Calculated properties

* InGaN2 in P3m1, (0001) biaxial strain ε∥ = +2.4%, ordered-cell indexing: MS2 calculated widest gap near the Fermi level 0.249 eV, calculated gap between filled and empty levels 0.249 eV [observed: In0.5Ga0.5N (alloy, wurtzite, P63mc): band gap = 1.75 eV (film, 295 K, optical absorption)]
* Rb2PbCl6 in Fm-3m: PBE0 calculated widest gap near the Fermi level 3.493 eV, calculated gap between filled and empty levels 3.191 eV
* cubic BaCl2: DFT-PBEsol calculated widest gap near the Fermi level 5.491 eV, calculated gap between filled and empty levels 5.491 eV
* tetragonal BaTiO3 in P4mm, neutral O interstitial, 30-atom cell: HSEsol calculated widest gap near the Fermi level 3.297 eV, calculated gap between filled and empty levels 3.297 eV [observed: undoped BaTiO3 (tetragonal, P4mm): band gap = 3.3 eV]
* gamma-Si3N4 in Fd-3m, neutral Si vacancy (4-fold site), 28-atom cell: PBE0 (remark: doubtful) calculated widest gap near the Fermi level 2.696 eV [observed: undoped Si3N4 (γ, spinel, Fd-3m): band gap = 5.05 eV]
* Ge3Si3N8 in Cc, In_Ge (site 2 of 3), 1 out of 6: hybrid DFT (HSE06) calculated widest gap near the Fermi level 3.271 eV, calculated gap between filled and empty levels 0.000 eV, largest spin moment on one atom 0.219 μB
* GeHf5N8 in Pm, neutral Hf vacancy (site 3 of 5), 28-atom cell: HSE06@PBE (remark: doubtful) calculated widest gap near the Fermi level 1.057 eV
* Mg2TiGeO6 in R3, Ge_Mg⁰ (site 2 of 2), 40-atom supercell: DFT-PBEsol calculated widest gap near the Fermi level 1.964 eV, calculated gap between filled and empty levels 1.258 eV
* In3GaAl2N6 in P3m1, V_N⁰ (site 2 of 6), 36-atom supercell: DFT (LDA) calculated widest gap near the Fermi level 0.771 eV, calculated gap between filled and empty levels 0.000 eV
* GeSi5 in Imm2, P_Si (next to 2 Ge and 2 Si), 1 out of 25: r2SCAN+rVV10 calculated widest gap near the Fermi level 0.747 eV, calculated gap between filled and empty levels 0.000 eV
* CdHgZn2S4 in Cm, Hg_Cd⁰, (10-10)-oriented, in-plane biaxial strain of +1%, supercell size 32 atoms: HSE06@PBE calculated widest gap near the Fermi level 1.646 eV, calculated gap between filled and empty levels 1.646 eV
* Ge2PBr, Se_Br in a sheet, 1 out of 8: DFT-PBE calculated widest gap near the Fermi level 1.069 eV, calculated gap between filled and empty levels 0.000 eV
* TiSi3C4 in P3m1, N substituting for C (site 4 of 4), 1 in 16: HSE03 calculated widest gap near the Fermi level 1.375 eV, calculated gap between filled and empty levels 0.000 eV
* ScInN2 in P2/m, Se substituting for N (site 4 of 4), 8.33% Se: DFT-PBEsol calculated widest gap near the Fermi level 1.171 eV, calculated gap between filled and empty levels 0.000 eV
* GaS, Ga_S⁰ in a sheet, 36-atom supercell: DFT-PBEsol calculated widest gap near the Fermi level 1.192 eV, calculated gap between filled and empty levels 0.000 eV
* InGa2Al2N5 in R3m: DFT-PBEsol calculated widest gap near the Fermi level 0.973 eV, calculated gap between filled and empty levels 0.973 eV